First-principles data

With DFT-HSE06, we obtain for a Zn atom occupying a Mg lattice site (Zn_Mg) in double perovskite Ba2MgMoO6 (1 out of 4) (remark: doubtful: it includes the strain energy of another functional's geometry) a ΔE_sub of 2.94 eV.

With DFT-PBEsol, we obtain for TaVGa (space group No. 74) a Debye temperature from elastic constants of 416.9 K.

With MS1, we obtain for neutral H at an interstitial site (H_i) in Ca6YSe8 (space group No. 225) (30-atom supercell) a DOS within ~0.4 eV of E_F of 0.300 states/eV per atom.

Calculations on a neutral Ga vacancy (V_Ga) (next to 1 N) in Ga3BNP3 (space group No. 38) (32 atoms per supercell, pure elements as reference) with DFT-r2SCAN yield a formation energy E_f of 3.69 eV.

Calculations on a neutral La vacancy in La2Pd4NiSb3 (space group P-4m2) (30-atom cell, from the pure elements) with optB88-vdW (remark: doubtful: it includes the strain energy of another functional's geometry) yield a formation energy E_f of 4.14 eV.

With MACE-MPA-0 (machine-learned potential), we obtain for K2Sr2Ge2O7 (space group No. 147) a Γ-point frequency of the computational cell's topmost phonon branch of 785.9 cm-1.

Calculations on neutral In on the Sc site (In_Sc) in ScInN2 (space group No. 115) (32-atom supercell) with OFR2 yield a calculated largest eigenvalue gap in the neighborhood of the Fermi level of 1.270 eV and a calculated gap between the highest occupied and lowest unoccupied levels of 1.270 eV.

Calculations on a P atom occupying an O lattice site (P_O) (site 7 of 8) in LaCuW2O8 (space group No. 2) (1 out of 16) with DFT-PBEsol yield a M_tot per cell of 1 Bohr magnetons and a largest on-site spin moment of 0.262 Bohr magnetons.

With DFT-PBEsol, we obtain for a Mn atom occupying a Fe lattice site (Mn_Fe) (site 1 of 3) in Fe3Co2Ni3 (space group No. 156) (Mn doping level: 8.33%) (remark: doubtful) a DOS within ~0.4 eV of E_F of 1.206 states/eV per atom, a spin polarisation in the vicinity of the Fermi level of -23.09 %, a M_tot per cell of 40.94 Bohr magnetons and a largest on-site spin moment of 2.357 Bohr magnetons.

Calculations on β-TeO3 with DFT-PBEsol yield a calculated largest eigenvalue gap in the neighborhood of the Fermi level of 1.361 eV and a calculated gap between the highest occupied and lowest unoccupied levels of 1.361 eV. Experiment gives TeO3 (R-3c) a band gap of 3.25 eV (VF3-type rhombohedral (phase I, beta-TeO3), powder).

Calculations on Mn4GaGe (space group No. 63) with rev-vdW-DF2 yield a DOS within ~0.4 eV of E_F of 1.113 states/eV per atom, a spin polarisation in the vicinity of the Fermi level of -23.96 % and a largest on-site spin moment of 3.177 Bohr magnetons.

Calculations on a Mg atom occupying an Ag lattice site (Mg_Ag) (next to 12 Ag) in AuAg7 (space group No. 225) (1 out of 28) with DFT-r2SCAN yield a DOS within ~0.4 eV of E_F of 0.265 states/eV per atom.